Computed values

## LiCNS (Pnma), (010) surface, 7.3 Å film
vdW-DF3-opt2 results
remark: doubtful: the cells may differ in a second way, such as a distortion that only some of them made, so their differences needn't come from the stated change
ionization energy: 6.54 eV

## La2InGe2 (P4/mbm)
HSE06 hybrid DFT results
calculated band gap: 0.00 eV

## Bi1 Sc2 Se1 (C2/m)
DFT-LDA results
volume: 22.1 Å³ per atom

## Hg1 I1 Sb1 Te1 (Cm)
DFT (PBEsol) results
bulk modulus: 20 GPa

## Cl1 H2 Lu1 O2 (Pnma)
HSE06 hybrid DFT results
lattice constant a: 12.78 Å
lattice constant b: 3.519 Å
lattice constant c: 6.238 Å
measured: a = 12.609, b = 3.509, c = 6.184 Å (140 K, diffraction, on the paper's own axes)

## Mo1 Nb1 W2 (F-43m)
HSE06 hybrid DFT results
density of states within about 0.4 eV of the Fermi level: 0.390 states/eV per atom

## Ru1 Si3 Sr1 (I4mm)
PET-OMAD-S (machine-learned potential) results
remark: without LO-TO splitting
highest zone-center phonon: 351 cm⁻¹

## Cd2 Mg1 Se6 Zn3 (P3m1), neutral selenium vacancy (V_Se) (site 2 of 6), 36 atoms per supercell, pure elements as reference
rMS-RPBEl results
remark: doubtful: it includes the strain energy of another functional's geometry
formation energy: 1.93 eV

## Ge1 Li2 Pb1 Se4 (I-42m)
GW (G₀W₀@r²SCAN) results
calculated band gap: 2.16 eV

## In5 Pd6 Zn1 (C2/m), silver substitutional on palladium (Ag_Pd) (next to 7 In, 6 Pd and 1 Zn), substitution level 1/12
HSE06 hybrid DFT results
density of states within about 0.4 eV of the Fermi level: 0.255 states/eV per atom

## RbNaS (P4/nmm)
HSE06 hybrid DFT results
calculated band gap: 3.37 eV

## MnFeCoSi (F-43m)
DFT (PBEsol) results
remark: doubtful
energy of mixing from Mn2CoSi and Fe2CoSi in the F-43m structure: -23.95 meV/atom

## As3 In7 P4 (Cm), neutral indium vacancy (V_In) (site 1 of 7), calculated in a cell of 42 atoms
AK13 results
remark: doubtful: the moment doesn't fit the electron count, so bands are partly filled on this k-mesh
net spin moment of the cell: 1.998 μB
largest spin moment on one atom: 0.238 μB

## C1 Ge1 Ti3(110) slab (Cmcm), film thickness 9.1 Å
HSEsol results
density of states within about 0.2 eV of the Fermi level: 0.532 states/eV per atom

## TaNbI6Br2 (C2)
PBEsol+DMFT results
calculated band gap: 0.44 eV

## Al3 Ga1 S4 Se4 Zn2 (P222)
SevenNet-l3i5 (machine-learned potential) results
shear modulus (Hill average): 25.63 GPa
Young's modulus (Hill average): 65.09 GPa
highest zone-centre vibration of the computed cell: 437.7 cm⁻¹
energy of mixing from ZnGa2Se2S2 and ZnAl2Se2S2 in the P-42m structure: -9.840 meV/atom
Poisson's ratio (Hill average): 0.270
longitudinal speed of sound in a polycrystal: 4.651 km/s

## YCo2Ga2 (I4/mmm)
HSE06 hybrid DFT results
calculated band gap: 0.00 eV

## Ca1 Cu1 La1 Te3(110) slab (P21/m), film thickness 7.7 Å
r2SCAN meta-GGA results
calculated smallest direct gap: 1.514 eV

## Si4 Ti1 Zr1 (P-1)
HSE06 hybrid DFT results
calculated band gap: 0.00 eV

## BaLa2Co (R3m)
PET-OMat-S (machine-learned potential) results
shear modulus (Hill average): 10.23 GPa
Young's modulus (Hill average): 25.93 GPa
elastic constant C11: 36.86 GPa
elastic constant C12: 18.07 GPa
elastic constant C13: 9.08 GPa
elastic constant C33: 26.18 GPa

## Sn5SiN8 (R-3m)
SOGGA results
hole mass (harmonic mean over directions): 0.769 m_e
highest zone-centre vibration of the computed cell: 766.3 cm⁻¹
energy of mixing from Si3N4 and Sn3N4 in the Fd-3m structure: 80.20 meV/atom

## Mo1 O4 Ta1(100) slab (Cmmm), film thickness 6.9 Å
PBEsol+DMFT results
largest lasting moment of a d shell in the paramagnet: 1.179 μB
largest instantaneous moment of a d shell: 1.932 μB

## NaAgIn2Te4 (I-4), neutral Ag-on-In antisite (site 2 of 2), 32-atom cell
HSE06 hybrid DFT results
calculated widest gap near the Fermi level: 1.285 eV
calculated gap between filled and empty levels: 0.000 eV

## Al2 As1 In3 P4(010) slab (Imm2), film thickness 8.1 Å
HSE12 results
calculated band gap: 1.98 eV